Q: What does HSE give for MgCd₃S₄ (P-4m2, no. 115)?
A: The volume is 25 Å³/atom.

Task: estimate the PET-OMAD-S (machine-learned potential) result for Ba4AlInSn2Sb2 (Pm).
Answer: lowest optical phonon at the zone centre (negative if imaginary) 43.75 cm⁻¹

Task: estimate the r²SCAN result for AgCuCdSiTe₄ (I-4, no. 82) (biaxial ε∥ = +0.8%, (001) plane).
Answer: energy relative to the unstrained cell 0.609 meV/atom and mean in-plane stress, positive in tension 0.419 GPa

Q: What does r²SCAN give for BaMg₂GaO₄F (I4/mcm, no. 140)?
A: The formation energy is -2.7 eV/atom.

Experimentally, unstrained Sb2Se3 (Pnma) has an electron mass of 2.2 m_e.
Task: estimate the rev-vdW-DF2 result for orthorhombic Sb₂Se₃ (Pnma, no. 62) (shear strain of +4.5% between the [001] and [010] directions).
Answer: electron effective mass 0.38 m_e

Q: What does HSE give for Rb2MoWCl12 (R-3m) (+3% biaxial strain in the (0001) plane)?
A: The magnetic moment is 0.1 μB/atom.

Q: What does AM05 give for Ag₃Sn₅ (Pmmm, no. 47)?
A: The volume is 23 Å³/atom.

Q: What does r²SCAN give for HgZn₃S₄ (R3m, no. 160)?
A: The volume is 21 Å³/atom.

Q: What does GGA-PBEsol give for Pb4CdTe5 (C2/m) (at 6 GPa)?
A: The volume is 29 Å³/atom.

Task: estimate the vdW-DF result for As₂S₂Se (R3m, no. 160).
Answer: volume 24 Å³/atom

Q: What does EAM (force field) give for Co₂Pt₂PdNi (P4mm, no. 99) (biaxial ε∥ = +0.75%, (001) plane)?
A: The energy relative to the unstrained cell is 0.656 meV/atom and the mean in-plane stress, positive in tension is 1.085 GPa.

Task: estimate the MACE-MPA-0 (machine-learned potential) result for FeZn₆Ga₆ (C2/m, no. 12) (remark: doubtful: it relaxed to a cell whose proportions differ from the given one's by over 8%; without LO-TO splitting).
Answer: highest zone-center phonon 203 cm-1

Task: estimate the r²SCAN result for KScRu₂O₆ (P4/mmm, no. 123).
Answer: density of states within about 0.2 eV of the Fermi level 0.510 states/eV per atom

When C8H6BrN3O2 (P-1) is measured, the volume is 11.27 Å³/atom (298 K, diffraction).
Q: What does r2SCAN+D3(BJ) give for C₈H₆BrN₃O₂ (P-1, no. 2)?
A: The volume is 11 Å³/atom.

Task: estimate the MVS result for ZnAl4As4S (R3m).
Answer: electron effective mass 0.35 m_e

Task: estimate the GGA-PBEsol result for NaLiMgZrSe₄ (P2/m, no. 10) (uniaxial strain ε = -1.5% along [100]).
Answer: calculated band gap 0.4 eV

Q: What does CHGNet 0.3.0 (machine-learned potential) give for Mn₂Ge (P6₃/mmc, no. 194) (biaxial ε∥ = +1.5%, (0001) plane)?
A: The volume is 13 Å³/atom.

Task: estimate the HSE result for Be₂Si₂BiAs₃ (C2, no. 5).
Answer: calculated band gap 1.1 eV

Task: estimate the MACE-MPA-0 (machine-learned potential) result for Y₄AgAuZn₂ (Pmm2, no. 25).
Answer: lowest optical phonon at the zone centre (negative if imaginary) 30.88 cm⁻¹

Task: estimate the LAK result for LiMgPtSb (F-43m).
Answer: volume 17 Å³/atom

Q: What does MS-PBEl give for Mn₃Al (P6₃/mmc, no. 194) (remark: not the ground state)?
A: The density of states within about 0.2 eV of the Fermi level is 0.847 states/eV per atom, the spin polarisation near the Fermi level is -1.33 % and the largest spin moment on one atom is 1.867 μB.

Q: What does optB88-vdW give for Mo₂VReS₈ (Imm2, no. 44) (biaxial ε∥ = +1.2%, (010) plane)?
A: The electron effective mass is 0.75 m_e.

Q: What does v2-sregTM give for CuInC₄N₄ (P-43m, no. 215) (remark: doubtful)?
A: The hole mass (harmonic mean over directions) is 7.103 m_e.

Task: estimate the GGA-PBEsol result for PuFe₂ (P6₃/mmc, no. 194) (remark: without LO-TO splitting).
Answer: highest zone-center phonon 368 cm-1

Q: What does rev-vdW-DF2 give for Hf3TiSe8 (R-3m) (on the lattice of Hf3TiS8)?
A: The bulk modulus is 68 GPa.

Q: What does r²SCAN give for Ta2Fe3Ni4 (C2/m) (remark: doubtful: it includes the strain energy of another functional's geometry)?
A: The formation energy is -0.1 eV/atom.

Task: estimate the GGA-PBEsol result for MoPd₄ (I4/m, no. 87) (biaxial ε∥ = +1%, (001) plane).
Answer: volume 15 Å³/atom

Q: What does r²SCAN give for Co₅Ni (Cmmm, no. 65) (uniaxial strain ε = +0.8% along [100])?
A: The calculated band gap is 0.0 eV.

Q: What does GGA-PBEsol give for CaRuCoO₆ (P-31m, no. 162)?
A: The formation energy is -1.4 eV/atom.

Q: What does GGA-PBEsol give for LaIn2BiSe4 (P2/m) (remark: without LO-TO splitting)?
A: The highest zone-center phonon is 155 cm-1.

Task: estimate the GGA-PBEsol result for CaAl2S4 (I422) (-0.8% uniaxial strain along [100]).
Answer: volume 21 Å³/atom

Task: estimate the PET-OMat-S (machine-learned potential) result for Ni₅Pd (P4/mmm, no. 123) (remark: without LO-TO splitting).
Answer: highest zone-center phonon 277 cm-1